At the PET-OMAD-S (machine-learned potential) level, orthorhombic MgZnSe$_{2}$ [Pmc2$_{1}$, no. 26] shows a formation energy of -0.93 eV per atom.

According to PBEsol, orthorhombic AgCu$_{2}$MnSe$_{4}$ [Ama2, no. 40] has a formation energy of -0.14 eV per atom.

At the r2SCAN+rVV10 level, trigonal Hf$_{2}$TaMoS$_{8}$ [P3m1, no. 156] shows a formation energy of -1.39 eV per atom.

According to r2SCAN+rVV10, WOBr4 [I4] has a formation energy of -1.20 eV per atom. Experimentally, it has a formation enthalpy of -130.1 kcal/mol (298 K).

According to MACE-MPA-0 (machine-learned potential), MnCaCl₅ [No. 15] has a formation energy of -1.65 eV per atom.

According to PET-MAD-S 1.6 (machine-learned potential), rhombohedral Sr$_{4}$N$_{2}$FI [R$\bar{3}$m, no. 166] has a formation energy of -1.73 eV per atom.

According to r2SCAN, orthorhombic Na$_{4}$Ga$_{3}$Ge [Pmm2, no. 25] has a formation energy of -0.08 eV per atom.

According to PBEsol+D3, monoclinic C$_{25}$H$_{23}$NS [C2, no. 5] (remark: doubtful: it includes the strain energy of another functional's geometry) has a formation energy of 0.02 eV per atom.

At the LDA level, ZrCoNi2Al4 [P4/mmm] (remark: doubtful: it includes the strain energy of another functional's geometry) shows a formation energy of -0.52 eV per atom.

According to vdW-DF-cx, Sn4Zn2S3Se3 [C2/m] (remark: doubtful: it includes the strain energy of another functional's geometry) has a formation energy of -0.54 eV per atom.

At the LDA level, tetragonal PbZn$_{4}$S$_{5}$ [I4/mmm, no. 139] (remark: doubtful: it includes the strain energy of another functional's geometry) shows a formation energy of -0.49 eV per atom.

At the HSE06 level, tetragonal TaPt$_{2}$Al$_{3}$ [P4/mmm, no. 123] (remark: doubtful: it includes the strain energy of another functional's geometry) shows a formation energy of -0.85 eV per atom.

At the HSE06 level, Mn2FePt9 [P-3m1] shows a formation energy of -0.57 eV per atom.

According to PBEsol, hexagonal Pd$_{2}$Ge$_{3}$ [P6$_{3}$/mmc, no. 194] has a formation energy of -0.32 eV per atom.

At the r2SCAN level, Ca4P2HBr [R-3m] shows a formation energy of -1.40 eV per atom.

According to AM05, tetragonal Cd$_{4}$BeS$_{5}$ [I$\bar{4}$m2, no. 119] (remark: doubtful: it includes the strain energy of another functional's geometry) has a formation energy of -0.60 eV per atom.

According to PBEsol, tetragonal V$_{2}$MnAl [P4$_{2}$/mmc, no. 131] has a formation energy of -0.22 eV per atom.

At the LAK level, tetragonal uranium disilicide [I4$_{1}$/amd, no. 141] (remark: doubtful: it includes the strain energy of another functional's geometry) shows a formation energy of -0.32 eV per atom. Experiment gives it a formation enthalpy of -131 kJ/mol (direct-reaction calorimetry).

According to HSE06, InSe [I4/mmm] (remark: doubtful: it includes the strain energy of another functional's geometry) has a formation energy of -0.53 eV per atom. Measurements on InSe (R3m) find a formation enthalpy of -118 kJ/mol (powder, 298 K, standard enthalpy from Barin's thermochemical tables).

According to PBEsol, AuYO2 [R-3m] has a formation energy of -2.30 eV per atom.

At the PET-OMat-S (machine-learned potential) level, orthorhombic V$_{5}$AlC$_{2}$ [Immm, no. 71] shows a formation energy of -0.38 eV per atom.

At the r2SCAN level, FeIr4Cd3 [P4/mmm] shows a formation energy of 0.21 eV per atom.

At the PBEsol level, Al3GaPAs3 [Cm] shows a formation energy of -0.43 eV per atom.

According to PBEsol, tetragonal FeCo$_{2}$Rh [I$\bar{4}$m2, no. 119] has a formation energy of 0.06 eV per atom.